Simulation summary

Within DFT-PBEsol, MnZn₂CoSe₄ (P4̄2m) (+0.75% uniaxial strain along [001]) (remark: doubtful) is found to have a volume of 21.3 Å³ per atom.
Ba₂NiAuAs₂ (P6̄m2) was studied in DFT-PBEsol (remark: without LO-TO splitting), where its highest zone-center phonon frequency equals 204 cm⁻¹.
Within LAK, Ba2H3Cl (P-3m1) is found to have a mean electron effective mass of 0.57 electron masses.
Within OFR2, Pt₂Au (I4/mmm) is found to have a density of states within about 0.2 eV of the Fermi level of 1.239 states/eV per atom and a mean Fermi velocity of 3.645 10⁵ m/s.
Within MACE-MPA-0 (machine-learned potential), Ca₃ZnO₄ (Cmmm) is found to have a bulk modulus of 111 GPa.
Within DFT-r2SCAN, La₃YIn₂Se₃S₃ (Cm) is found to have a density of states within about 0.4 eV of the Fermi level of 0.447 states/eV per atom.
zircon-type YAsO₄ (I4₁/amd) was studied in DFT-PBEsol, where its calculated band gap equals 3.75 eV.
TaW2Ga (P4/mmm) was studied in DFT-HSE06, where its elastic Debye temperature equals 348.1 K.
Within DFT-r2SCAN, V₄CN₃ (P2/m) is found to have a volume of 8.6 Å³ per atom.
Experiment gives unstrained ZnSe (zinc blende, F-43m) a highest zone-centre phonon of 205 cm⁻¹ (powder, 300 K, Raman scattering). zinc-blende ZnSe (F-43m) (+2.25% uniaxial strain along [110], other dimensions held) was studied in LDA+U (remark: without LO-TO splitting), where its highest zone-center phonon frequency equals 214 cm⁻¹.
Within DFT-r2SCAN, Ti3GaC (Cmcm) (-2.4% uniaxial strain along [001]) (remark: without LO-TO splitting) is found to have a highest zone-center phonon frequency of 654 cm⁻¹.
Within DFT-PBEsol, Nb₂CrCN₂ (Pm) is found to have a density of states within about 0.4 eV of the Fermi level of 0.373 states/eV per atom and a highest zone-centre vibration of the computed cell of 711.5 cm⁻¹.